## orthorhombic BaZrO₃ (Imma, #74), point defect Ta_Zr, sublattice concentration 1/8
OFR2 results
calculated widest gap near the Fermi level: 3.116 eV
calculated gap between filled and empty levels: 0.000 eV
experiment: undoped BaZrO3 (Pm-3m): band gap 4.97 eV (powder, 295 K, diffuse reflectance)